Within LDA, Co incorporated on the Ga sublattice (Co(Ga)) in rhombohedral InGaSe₂ (indium gallium selenide) (space group R3m) (substitution level 1/7) is found to have a theoretical occupied-unoccupied gap of 0.000 eV.
A sheet of In₃Al₂GaSe₆ (indium aluminum gallium selenide) was studied in PBE, where its average nearest-neighbour interatomic distance equals 2.573 Å, its thickness between the outermost atoms equals 5.145 Å, its lattice parameter along the a axis equals 6.805 Å, its average bond length from Ga to its 4 closest atoms equals 2.603 Å and its average bond length from Al to its 4 closest atoms equals 2.544 Å.
Within r2SCAN+SOC, the (001) surface of RhGe (space group Pnma) (9.7 Å film) is found to have a DOS near EF (about ±0.2 eV) of 0.499 states/eV per atom.
The (11-20) surface of MgZnO2 (space group P3m1) (4.9 Å film) was studied in r²SCAN, where its average nearest-neighbour interatomic distance equals 1.906 Å, its z_max − z_min of the slab's atomic positions equals 3.274 Å and its closest atom–atom distance equals 1.870 Å.
Within r²SCAN, the (0001) surface of HfNi3 (space group R-3m) (19.0 Å film) is found to have an average nearest-neighbour interatomic distance of 2.522 Å, a z_max − z_min of the slab's atomic positions of 16.97 Å and a closest atom–atom distance of 2.432 Å.
trigonal Cd₂STe (space group P3m1) was studied in PBE, where its volume equals 30.9 Å³/atom.
Within rSCAN, monoclinic SrLaSi₄ (strontium lanthanum silicide) (space group P2/c) (remark: doubtful: it includes the strain energy of another functional's geometry) is found to have a formation enthalpy of -0.55 eV/atom.
Within PBEsol, Ta substituting for Hf in C15 HfZn2 (space group Fd-3m) (25% Ta) is found to have a DOS near EF (about ±0.4 eV) of 0.866 states/eV per atom.
orthorhombic LiGaTaS₄ (lithium gallium tantalum sulfide) (space group Imma) was studied in PBEsol, where its calculated density equals 4.781 g/cm3, its average nearest-neighbour interatomic distance equals 2.397 Å, its lattice parameter along the a axis equals 6.924 Å, its cell parameter along the b axis equals 7.244 Å, its c-axis length equals 10.69 Å and its average bond length from Ta to its 6 closest atoms equals 2.459 Å.
A neutral N vacancy defect (v(N)) (next to 1 Ge and 3 Si) in rhombohedral SnGeSi₄N₈ (space group R3m) (28-atom simulation cell) was studied in r2SCAN+rVV10, where its theoretical largest spacing between adjacent energy levels near the Fermi level equals 0.677 eV and its theoretical occupied-unoccupied gap equals 0.000 eV.
Within r²SCAN, a (110) slab of orthorhombic TiVGe₄ (titanium vanadium germanide) (space group F222) (t_film = 8.5 Å) is found to have an average nearest-neighbour interatomic distance of 2.529 Å, a z_max − z_min of the slab's atomic positions of 7.719 Å and a closest atom–atom distance of 2.514 Å.
ZrTaO4 (space group I41md) was studied in SCAN, where its theoretical energy band gap equals 0.00 eV.
Within MACE-MPA-0 (machine-learned potential), AlMn₂B₂ MAB phase is found to have a volume of 9.0 Å³/atom. Measurements on AlMn2B2 (Cmmm) find a volume of 9.35 Å³/atom (diffraction).
A sheet of monoclinic WMoSe₄ (tungsten molybdenum selenide) (space group Pm) (2L) was studied in r2SCAN+rVV10 (remark: doubtful), where its ionization energy equals 5.24 eV.
Within r2SCAN0, Mg substituting for Zn in CdZnO2 (space group R3m) (25% Mg) is found to have a theoretical largest spacing between adjacent energy levels near the Fermi level of 2.508 eV and a theoretical occupied-unoccupied gap of 2.508 eV.
Within PET-OMat-S (machine-learned potential), monoclinic Cs₄Sb₃As₂P (space group Cm) is found to have a volume of 46.3 Å³/atom.